DFT results

Calculations on TiNiSi₂ (P4/mmm) (+1% biaxial strain in the (001) plane) with DFT (PBEsol) yield a density of electronic states g(E) within roughly 0.2 eV on either side of the Fermi level of 0.465 states/eV per atom, an average band velocity magnitude at EF of 4.374 10⁵ m/s, a strain energy of 1.732 meV per atom and an average of the two in-plane principal stresses (tension taken as positive) of 2.779 GPa. Calculations on CdZnTe2 (P3m1) (-1% uniaxial strain along [11-20]) with DFT (PBE) (remark: without LO-TO splitting) yield a top zone-centre optical mode of 165 cm^-1. With PBE+U, we obtain for KV₂O₅ (Pmmn) a formation energy of -2.43 eV per atom. Calculations on Na₄VO₄ (I-4) with DFT (PBEsol) yield a density of electronic states g(E) within roughly 0.2 eV on either side of the Fermi level of 0.205 states/eV per atom. Calculations on CrWN₂ (Pmm2) (+2% uniaxial strain along [010]) with DFT (PBEsol) yield a volume per atom of 9.2 A^3/atom. With DFT (PBEsol), we obtain for VO2 (I4/mmm) (spins alternating (001) planes) a total magnetic moment per atom of 0.00 μB/atom. With HSE06@PBE, we obtain for BaPbAl₄Te₈ (P422) a calculated smallest direct gap of 2.312 eV. Calculations on a free-standing 2D crystal of PdTa₂S₅Se (+3% uniaxial strain along a shortest lattice vector) with DFT (PBEsol) (remark: doubtful) yield a work function φ of 5.52 eV. Calculations on orthorhombic barium titanium oxide (+0.75% uniaxial strain along [001]) with GW (G0W0 from PBEsol) yield a calculated band gap of 3.87 eV. Experimentally, unstrained BaTiO3 (tetragonal perovskite) has a band gap of 3.2 eV (approximate value). Calculations on Cd₂CrMnO₅ (Ima2) with PBE+U yield a total magnetic moment per atom of 0.78 μB/atom. Calculations on K₅Sr₂As₃ (I4/mmm) with HSE06@PBE yield a calculated band gap of 0.75 eV. With DFT (PBEsol), we obtain for Pb₃ZrSn₂O₉ (Cmmm) an average electron effective mass of 0.31 mₑ. Calculations on strontia (Fm-3m) (on the lattice of BaO) with GLLB-SC yield a hole effective mass (harmonic mean over directions) of 1.371 mₑ. With DFT-LDA, we obtain for α-germanium monotelluride (+1% uniaxial strain along [11-20]) a volume per atom of 26.1 A^3/atom. Experimentally, unstrained GeTe (Fm-3m) has a volume of 27.16 Å³/atom (diffraction). With DFT (PBEsol), we obtain for Ti₂Ni (Fd-3m) (at 6 GPa) (remark: doubtful: the cell may not be fully relaxed) a volume per atom of 13.9 A^3/atom. Experiment gives Ti2Ni (Fd-3m) at ambient pressure a volume of 14.94 Å³/atom (diffraction). With GFN1-xTB (tight binding), we obtain for 2H-aluminium phosphide (+3% uniaxial strain along [1-100], other dimensions held) a strain energy of 7.006 meV per atom and a uniaxial stress (tension positive) of 3.375 GPa. Calculations on Cs₂AuPCl₆ (P4/mmm) with PET-OMAD-S (machine-learned potential) yield a lowest Γ-point phonon frequency excluding acoustic modes (imaginary reported as negative) of -145.6 cm^-1. Calculations on ordered Mg₀.₅Zn₀.₅O (P3m1) (-1.5% biaxial strain in the (0001) plane) with HSE06@PBE yield a calculated smallest direct gap of 3.596 eV. When Mg0.5Zn0.5O (alloy, P63mc) is measured, the band gap is 4.5 eV (film). With PET-OMat-S+D3(BJ) (machine-learned potential), we obtain for BeGa₂O₄ (P2₁/m) (+3.6% biaxial strain in the (001) plane) a volume per atom of 11.8 A^3/atom. With PET-OMat-S (machine-learned potential), we obtain for NbSn2Te6 (C2/m) (remark: without LO-TO splitting) a top zone-centre optical mode of 177 cm^-1. With DFT (PBE), we obtain for Lu₄O₃S₃ (Cm) (remark: doubtful) a hole effective mass (harmonic mean over directions) of 0.873 mₑ. Calculations on SnGe₃Si₂N₈ (Pm) (+4.5% shear strain between [001] and [010]) with DFT (r2SCAN) yield an average electron effective mass of 0.30 mₑ. Calculations on ScNbO4 (P-4m2) (on the lattice of YNbO4) with DFT (PBEsol) yield a lowest Γ-point phonon frequency excluding acoustic modes (imaginary reported as negative) of -156.4 cm^-1. Calculations on MnCoPtNi (Pmm2) (+1% biaxial strain in the (100) plane) with DFT (PBE) yield a density of electronic states g(E) within roughly 0.2 eV on either side of the Fermi level of 0.913 states/eV per atom, an average band velocity magnitude at EF of 2.705 10⁵ m/s, a degree of spin polarisation around EF of -26.44 % and a max. atomic spin moment ms of 3.200 μ_B.